## aluminum tantalate [P1, triclinic], 62% unlike-species pairs, Cm ordering
HSE06 results
theoretical energy gap: 5.32 eV

## CuPt-ordered InGaSb₂, P = 4 GPa
B3LYP results
theoretical energy gap: 0.71 eV
experiment: Ga0.5In0.5Sb (alloy, F-43m) at ambient pressure: band gap 0.34 eV

## Ga2PAs [P3m1]
LDA results
theoretical energy gap: 0.85 eV
experiment: Ga2PAs (alloy, F-43m): band gap 2.0 eV (300 K)

## MoVN₂ [P4/mmm, tetragonal], P = 15 GPa
PBEsol results
theoretical energy gap: 0.00 eV

## niobium phosphide [I4₁md, tetragonal], (001) in-plane biaxial strain of -2%
PBE results
theoretical energy gap: 0.00 eV
experiment: unstrained NbP (I41md): band gap 0 eV (a metal, no gap)

## NaAsNF [R3m]
GW (G0W0 from PBE) results
theoretical energy gap: 2.54 eV

## rubidium trisulfide [Cmc2₁, orthorhombic]
HSE06@PBE results
theoretical energy gap: 2.35 eV

## ZrTiVN₃ [P3m1, trigonal], uniaxial strain ∥ [11̄00]: +1.6%
PBEsol results
theoretical energy gap: 0.00 eV

## PdNiGe [P4/nmm, tetragonal], (001) in-plane biaxial strain of +3%
PBEsol results
theoretical energy gap: 0.00 eV

## 3C-silicon carbide, (111) in-plane biaxial strain of +0.5%
HSE06@PBE results
theoretical energy gap: 2.22 eV
experiment: unstrained SiC (3C, F-43m): band gap 2.2 eV (bulk)

## Sr₂TiSnO₆ [I4/m, tetragonal], uniaxial strain ∥ [100]: -1.6%
r²SCANh results
theoretical energy gap: 4.48 eV

## InGa₃O₆ [Cm, monoclinic], P = 9 GPa
HSE06@PBE results
theoretical energy gap: 3.76 eV
experiment: In0.5Ga1.5O3 (alloy, monoclinic beta-Ga2O3 type (dominant), C2/m): band gap 4.55 eV (film)

## Si3CGe2 [Cm], +2% biaxial strain in the (010) plane, other dimensions held
r2SCAN results
theoretical energy gap: 0.00 eV

## HfNbTi2Si4 [Pmmm], +1.5% biaxial strain in the (100) plane
PBEsol results
theoretical energy gap: 0.00 eV

## indium sulfide [R3̄m, rhombohedral]
r²SCAN+D3(BJ) results
theoretical energy gap: 0.99 eV
experiment: In2S3 (I41/amd): band gap 2.1 eV

## GeSi₉ [I4̄m2, tetragonal], uniaxial [100] strain of +1.6%, laterally clamped
PBE results
theoretical energy gap: 0.42 eV

## marcasite-type iron diselenide [Pnnm, orthorhombic]
HSE06 results
theoretical energy gap: 1.50 eV
experiment: band gap 0.9 eV

## MgZn5STe5 [P3m1]
PBEsol results
theoretical energy gap: 0.58 eV

## Ga₄GeTe₇ [P3̄m1, trigonal], in the Sc₄GeTe₇ lattice
HSE06 results
theoretical energy gap: 0.00 eV

## SiO2 [P6222], +1.5% uniaxial strain along [1-100]
HSE06 results
theoretical energy gap: 7.31 eV
experiment: unstrained SiO2 (quartz, P3121): band gap 9.0 eV (approximate)

## Pb2TiNbO6 [Pmm2]
PBEsol results
theoretical energy gap: 0.00 eV

## Mg₃Al₂N₄ [C2/c, monoclinic], uniaxial strain ∥ [100]: +2.4%
r²SCAN0 results
theoretical energy gap: 5.20 eV

## W₄SSe₇ [P3m1, trigonal]
LDA results
theoretical energy gap: 0.71 eV

## InGaS₂ [P6̄m2, hexagonal], P = 1.5 GPa
HSE06 results
theoretical energy gap: 1.87 eV